Simulation summary

DFT-HSE06 predicts that orthorhombic YAgHfS4 (Imma) has a computed widest DOS gap near the Fermi level E_F of 1.711 eV and a computed E_gap (HOMO-LUMO) of 1.711 eV. CAM-B3LYP gives a substitutional lanthanum impurity at the strontium site (La_Sr) (10-fold site) in tetragonal tristrontium silicate (Sr3SiO5) (I4/mcm) (substitution level 1/12) (remark: doubtful: the moment doesn't fit the electron count, so bands are partly filled on this k-mesh) a computed widest DOS gap near the Fermi level E_F of 7.113 eV, a computed E_gap (HOMO-LUMO) of 0.000 eV, a net spin magnetization integrated over the cell of 0.500 μ_B and a largest local magnetic moment (spin contribution) of 0.142 μ_B. DFT-HSE06 gives a neutral nitrogen self-interstitial (N_i) in triclinic HgZnC4N4Se4 (P1) (28-atom simulation cell) a computed widest DOS gap near the Fermi level E_F of 1.777 eV, a computed E_gap (HOMO-LUMO) of 1.777 eV, a net spin magnetization integrated over the cell of 1 μ_B and a largest local magnetic moment (spin contribution) of 0.250 μ_B. DFT (LDA) predicts that orthorhombic Al3PAs2 (Imm2) has a computed widest DOS gap near the Fermi level E_F of 1.459 eV and a computed E_gap (HOMO-LUMO) of 1.459 eV. B1WC gives neutral antisite silicon on the carbon sublattice (Si_C) (site 3 of 3) in rhombohedral Si3C (R3) (48-atom simulation cell) a computed widest DOS gap near the Fermi level E_F of 1.200 eV and a computed E_gap (HOMO-LUMO) of 1.200 eV. DFT-HSE06 gives a neutral Hg vacancy (next to 2 Se and 2 Te) in Hg3SSeTe (Imm2) (30-atom cell) a computed widest DOS gap near the Fermi level E_F of 0.531 eV and a computed E_gap (HOMO-LUMO) of 0.531 eV. r2SCANh predicts that a neutral tellurium self-interstitial (Te_i) in monoclinic Ag2Te3Mo3O16 (C2) (24-atom simulation cell) has a computed widest DOS gap near the Fermi level E_F of 0.837 eV, a computed E_gap (HOMO-LUMO) of 0.828 eV and a net spin magnetization integrated over the cell of 4 μ_B. Experiment gives undoped Ag2Te3Mo3O16 (C2) a band gap of 2.85 eV. MVS gives a substitutional lead impurity at the radium site (Pb_Ra) in cubic RaPo (Fm-3m) (substitution level 1/16) a computed widest DOS gap near the Fermi level E_F of 2.536 eV and a computed E_gap (HOMO-LUMO) of 2.536 eV. DD-r2SCANH predicts that hexagonal zinc telluride (ZnTe) (P6_422) has a computed widest DOS gap near the Fermi level E_F of 1.420 eV and a computed E_gap (HOMO-LUMO) of 1.420 eV. In experiments on ZnTe (F-43m), the band gap is 2.28 eV (298 K). GAM predicts that monoclinic Ag2CrGaO4 (C2/m) has a computed widest DOS gap near the Fermi level E_F of 0.765 eV and a computed E_gap (HOMO-LUMO) of 0.765 eV. DFT-PBEsol gives a neutral hydrogen-site vacancy (V_H) (site 2 of 3) in orthorhombic cesium octahydrotriborate (CsB3H8) (Cmcm) (72-atom simulation cell) a computed widest DOS gap near the Fermi level E_F of 2.765 eV and a computed E_gap (HOMO-LUMO) of 0.909 eV. HISS gives a neutral oxygen-site vacancy (V_O) (site 2 of 5) in triclinic ZnFePO5 (P-1) (32-atom simulation cell) a computed widest DOS gap near the Fermi level E_F of 2.935 eV, a computed E_gap (HOMO-LUMO) of 2.935 eV, a net spin magnetization integrated over the cell of 0.000 μ_B and a largest local magnetic moment (spin contribution) of 4.169 μ_B. DFT-r2SCAN gives a substitutional carbon impurity at the nitrogen site (C_N) (4-fold site) in orthorhombic LaTaN2O (Pmc2_1) (substitution level 1/16) a computed widest DOS gap near the Fermi level E_F of 0.484 eV and a computed E_gap (HOMO-LUMO) of 0.464 eV. Measurements on undoped LaTaN2O (C2/m) find a band gap of 1.99 eV (powder, diffuse reflectance). DFT-HSE06 gives Bi substituting for Te (site 1 of 2) in CdZn5S4Te2 (P3m1) (1 in 8) a computed widest DOS gap near the Fermi level E_F of 0.255 eV. DFT-HSE06 gives a substitutional sulfur impurity at the oxygen site (S_O) (next to 3 Ni) in monoclinic Ni3Zn2O8 (C2/m) (6.25% S-doped) a computed widest DOS gap near the Fermi level E_F of 0.532 eV, a computed E_gap (HOMO-LUMO) of 0.348 eV, a net spin magnetization integrated over the cell of 2 μ_B and a largest local magnetic moment (spin contribution) of 0.778 μ_B. TM predicts that a neutral boron-site vacancy (V_B) in monoclinic SrZnB2O5 (C2) (27-atom simulation cell) has a computed widest DOS gap near the Fermi level E_F of 2.132 eV and a computed E_gap (HOMO-LUMO) of 0.924 eV. DFT-HSE06 predicts that In substituting for Zn (site 3 of 6) in Mg2Zn6S7Se (P3m1) (1 in 18) has a computed widest DOS gap near the Fermi level E_F of 2.035 eV, a net spin magnetization integrated over the cell of 1 μ_B and a largest local magnetic moment (spin contribution) of 0.260 μ_B. DFT-HSE06 predicts that a substitutional selenium impurity at the iodine site (Se_I) (site 2 of 2) in orthorhombic Cs4AgI3 (Cmmm) (substitution level 1/12) has a computed widest DOS gap near the Fermi level E_F of 2.445 eV, a computed E_gap (HOMO-LUMO) of 0.000 eV, a net spin magnetization integrated over the cell of 1 μ_B and a largest local magnetic moment (spin contribution) of 0.481 μ_B. GW (G0W0 from PBEsol) gives neutral antisite zinc on the calcium sublattice (Zn_Ca) (site 1 of 2) in orthorhombic Ca3ZnO4 (Pmn2_1) (32-atom simulation cell) a computed widest DOS gap near the Fermi level E_F of 3.676 eV and a computed E_gap (HOMO-LUMO) of 3.676 eV. DFT-HSE06 predicts that a substitutional manganese impurity at the chromium site (Mn_Cr) (site 1 of 2) in monoclinic CaCrF5 (C2/m) (substitution level 1/4) has a computed widest DOS gap near the Fermi level E_F of 3.691 eV, a computed E_gap (HOMO-LUMO) of 3.691 eV, a net spin magnetization integrated over the cell of 1 μ_B and a largest local magnetic moment (spin contribution) of 3.759 μ_B. DFT-r2SCAN predicts that a substitutional chlorine impurity at the tellurium site (Cl_Te) (site 2 of 2) in trigonal Cd3Zn3S4Te2 (P3m1) (substitution level 1/8) has a computed widest DOS gap near the Fermi level E_F of 0.674 eV and a computed E_gap (HOMO-LUMO) of 0.000 eV. HISS gives a neutral mercury-site vacancy (V_Hg) in a sheet of mercuric iodide (HgI2) (24-atom simulation cell) a computed widest DOS gap near the Fermi level E_F of 2.714 eV and a computed E_gap (HOMO-LUMO) of 2.714 eV. PBE0-1/3 gives rhombohedral In7Te10 (R32) a computed widest DOS gap near the Fermi level E_F of 2.913 eV and a computed E_gap (HOMO-LUMO) of 2.913 eV. DFT-PBEsol predicts that a neutral magnesium-site vacancy (V_Mg) in tetragonal Mg2STe (I-42d) (32-atom simulation cell) (remark: doubtful) has a computed widest DOS gap near the Fermi level E_F of 1.082 eV.